Calculations on α-cristobalite SiO2 in P41212 (+1.2% biaxial strain in the (001) plane) with PBEsol yield a calculated smallest direct gap of 5.511 eV. As measured, unstrained SiO2 (P42/mnm) has an optical gap of 8.75 eV (single crystal, 290 K, optical absorption threshold). Calculations on PtSeTe in P-3m1 (P-3m1-ordered, unlike-pair fraction 25%) with PBE+D3(BJ) yield a density of states within about 0.4 eV of the Fermi level of 0.333 states/eV per atom and an energy relative to the P-3m1 order with 50% unlike pairs of 12.32 meV/atom. Calculations on NbReS4 in P-6m2 with PET-OMat-S (machine-learned potential) (remark: doubtful: it includes the strain energy of another functional's geometry) yield a formation energy of -0.64 eV/atom. With HSEsol, we obtain for In3AlGa2P3As3 in P31m (P31m-ordered, unlike-pair fraction 67%) a calculated band gap of 0.72 eV. With LDA (VWN), we obtain for fcc titanium a density of states within about 0.2 eV of the Fermi level of 1.759 states/eV per atom and a mean Fermi velocity of 3.393 10⁵ m/s. With PBE, we obtain for Zn2SSe in P63mc (remark: without LO-TO splitting) a highest zone-center phonon frequency of 321 cm-1. Calculations on Pb2SbI in P3m1 with HSE06 yield a calculated smallest direct gap of 0.746 eV. Calculations on cubic perovskite barium titanate (+4.5% [001] uniaxial strain, lateral dimensions fixed) with GW (G0W0 from PBEsol) yield a calculated smallest direct gap of 3.155 eV. Experimentally, unstrained BaTiO3 (Pm-3m) has a band gap of 3.41 eV (thermal gap from high-temperature equilibrium conductivity (above 600 C), conductivity minimum vs PO2). With PBE+D3(BJ), we obtain for B4Sb2AsP in P-42m a calculated smallest direct gap of 0.901 eV. Calculations on Hf2PtNiSn2 in R3m with PBE yield a mean electron effective mass of 0.78 m_e. Calculations on HgMnTe2 in Cm with MACE-MPA-0 (machine-learned potential) yield an elastic Debye temperature of 158.7 K. With PET-OMat-S (machine-learned potential), we obtain for VMnAg5 in Cm (+1.12% shear strain between [010] and [001]) (remark: not the ground state) an energy relative to the unstrained cell of 0.387 meV/atom and a shear stress of 0.629 GPa.